Computed values

Within DFT (r2SCAN), hexagonal BiTaN2S [P-6m2, #187] is found to have a lattice parameter a of 3.587 Å and a cell parameter along the c axis of 14.02 Å.

Within DFT-PBE, the w-boron nitride (11-20) surface [P63mc, #186] (10.2 Å thick film) is found to have a specific surface energy of 2.2 J/m².

A neutral monovacancy (V_{Se}) in trigonal selenium (27-atom supercell, referenced to the pure elements) was studied in SevenNet-0 (machine-learned potential) (remark: doubtful: it includes the strain energy of another functional's geometry), where its formation energy equals 0.2 eV.

beta-manganese dioxide was studied in DFT (LDA), where its density of states N(E) averaged over approximately EF ± 0.4 eV equals 0.276 states/eV per atom and its maximum local spin moment equals 2.582 μ_B. Experiment gives it an ordered moment of 2.34 μB (rutile, for Mn, neutron scattering).

A Br dopant on a Se site (Br_{Se}) (site 4 of 4) in orthorhombic Mg5ZnSe6 [Cmmm, #65] (8.33% Br doping) was studied in DFT-PBE, where its lattice parameter a equals 5.490 Å, its b-axis lattice constant equals 16.63 Å, its cell parameter along the c axis equals 5.519 Å, its mean dopant-site bond length (CN = 6) equals 2.896 Å and its ΔV_atom/V_atom equals 1.808 %.

Within DFT-PBE, monoclinic Sn2Ge2TeSe3 [Cm, #8] is found to have a density of 5.570 g/cm³, a ⟨dNN⟩ of 2.735 Å, a lattice parameter a of 8.642 Å, a b-axis lattice constant of 8.396 Å, a cell parameter along the c axis of 7.353 Å and a lattice angle β of the conventional cell of 123.4 °.

A (001) film of CrB (about 9 Å thick, with Nb for the outermost Cr) was studied in DFT-PBEsol, where its workfunction equals 3.8 eV.

Within PBE0@PBE, rhombohedral Al2AsSb [R3m, #160] is found to have a computed direct gap Eg,dir of 1.752 eV.

A 2D sheet of trigonal HfSSe [P3m1, #156] (2-layer slab) was studied in DFT-PBE, where its harmonic average of the effective mass of holes over crystal directions equals 0.218 m_0.

Within DFT-PBEsol, a neutral Ge monovacancy (V_{Ge}) in a sheet of GST124 (GeSb2Te4) (28 atoms per supercell) is found to have a geometric thickness (center to center of the outermost atoms) of 10.81 Å, an avg. 1NN radial relaxation around the defect (+ outward, − inward) of -0.289 Å and a maximum change in position of a host atom of 0.299 Å.

Within PET-OMat-S (machine-learned potential), the cubic nickel oxide (001) surface (8.4 Å thick film) (remark: not the ground state) is found to have a specific surface energy of 0.9 J/m².

Within MS2, the beta-silicon nitride (0001) surface [P63/m, #176] (7.3 Å thick film) is found to have a CBM depth below vacuum of 3.7 eV. As measured, Si3N4 (amorphous) has an electron affinity of 2 eV.

Within PET-OMAD-S (machine-learned potential), monoclinic Bi2SbAs [Pm, #6] is found to have a mixing enthalpy with respect to R3m BiSb and R3m BiAs of 20.29 meV per atom.

Within DFT (r2SCAN), the monoclinic TiGeSi (010) surface [P21/c, #14] (7.3 Å thick film) is found to have a density of states N(E) averaged over approximately EF ± 0.2 eV of 0.709 states/eV per atom.

Within DFT (LDA), monoclinic AgAl [Pm, #6] (+1.5% biaxial strain in the (001) plane) (remark: doubtful: the k-mesh, or the interpolation on it, may be too coarse) is found to have a density of states N(E) averaged over approximately EF ± 0.4 eV of 0.323 states/eV per atom.

A neutral Se vacancy (next to 3 Mo) in WMoSe4 [P-6m2] (24-atom cell, from the pure elements) was studied in MACE-MPA-0+D3(BJ) (machine-learned potential), where its formation energy equals 2.9 eV.

ScTaMo4 [F-43m] was studied in DFT-PBE, where its density of states N(E) averaged over approximately EF ± 0.4 eV equals 0.585 states/eV per atom.

Within DFT (r2SCAN), a neutral Nb monovacancy (V_{Nb}) in hexagonal TaNb2N3 [P-6m2, #187] (+1.5% biaxial (0001) strain, 24-atom supercell, elemental reference states) (remark: doubtful: it includes the strain energy of another functional's geometry) is found to have a formation energy of 3.9 eV.

the monoclinic GeSnO4 (001) surface [P21/c, #14] (5.1 Å thick film) was studied in DFT (r2SCAN), where its specific surface energy equals 1.5 J/m².

Within MACE-MPA-0 (machine-learned potential), monoclinic HfZrGe2O8 [Pm, #6] is found to have an atomic volume of 12 Å3/atom.

Within PBE+D3(BJ), a Si dopant on a Ga site (Si_{Ga}) (next to 1 Ga and 3 S) in trigonal InGa3Se2S2 [P3m1, #156] (1-in-12 replacement) (remark: doubtful) is found to have a total magnetization of the cell of 0.099 μ_B and a maximum local spin moment of 0.008 μ_B.

the rhombohedral MgZnO2 (11-20) surface [R3m, #160] (4.9 Å thick film) was studied in HSE06@PBE, where its CBM depth below vacuum equals 3.2 eV.

P substituting for C in Ti2C [C2/m] (1 in 12) was studied in revPBE (remark: doubtful: it includes the strain energy of another functional's geometry), where its energy of substitution equals 0.7 eV.

Within PBE0@PBE, the (100) face of tetragonal silica (SiO2) [I41/amd, #141] (5.3 Å thick film) is found to have a CBM depth below vacuum of 2.1 eV. As measured, SiO2 (amorphous) has an electron affinity of 0.9 eV (298 K).